DFT results

SrRuGa3 (space group I4mm) by r²SCAN → density 6.484 g/cm³, mean distance to the nearest neighbour 2.628 Å, lattice constant a 4.361 Å, lattice constant c 10.72 Å, mean distance from the Ga site to its first shell of neighbours 2.609 Å
ZrPtPd2 (space group Cmcm) by MACE-MPA-0 (machine-learned potential) → volume 16.6 Å³/atom
Ta4Cu3 (space group P6/mmm) by PET-MAD-S 1.6 (machine-learned potential) (remark: without LO-TO splitting) → highest zone-center phonon 304 cm-1
HgTe (space group F-43m) by PBEsol → volume 34.5 Å³/atom [observed: volume = 34.01 Å³/atom (diffraction)]
Mg2AlNbO6 (space group Fm-3m) by PBEsol → electron effective mass 0.32 m_e
Ga5N2As2Sb (space group R3m), -1% (0001) biaxial strain by r²SCAN → lowest optical phonon at the zone centre (negative if imaginary) 38.06 cm⁻¹
SrGa2O4 (space group Pnma), on the lattice of SrAl2O4 by RS-DDH → calculated smallest direct gap 6.400 eV
InGa5B2P8 (space group R3m) by PBEsol (remark: without LO-TO splitting) → highest zone-center phonon 710 cm-1
PtPdPb4 (space group P4/mmm) by PET-OMAD-S (machine-learned potential) → lowest optical phonon at the zone centre (negative if imaginary) 33.30 cm⁻¹
RbYLuF7 (space group Amm2) by PBEsol → static dielectric constant 9.4
CoTe (space group P6_3/mmc), with the lattice vectors of CrTe by MS-PBEl → calculated band gap 0.00 eV
Nb2Ni (space group C2/m) by HSE06 → volume 15.2 Å³/atom
HfZr2 (space group P-6m2) by rev-vdW-DF2 → formation energy 0.04 eV/atom
NbIr3 (space group Pm-3m), uniaxial strain ∥ [111]: +3%, transverse dimensions constant by LDA → density of states within about 0.2 eV of the Fermi level 0.431 states/eV per atom, mean Fermi velocity 5.796 10⁵ m/s
YGaCO (space group R-3m) by PBEsol → electron effective mass 0.54 m_e
KAuSeS (space group Pmc21) by LDA (remark: doubtful: it includes the strain energy of another functional's geometry) → energy of mixing from KAuSe2 and KAuS2 in the P4/mbm structure 3.024 meV/atom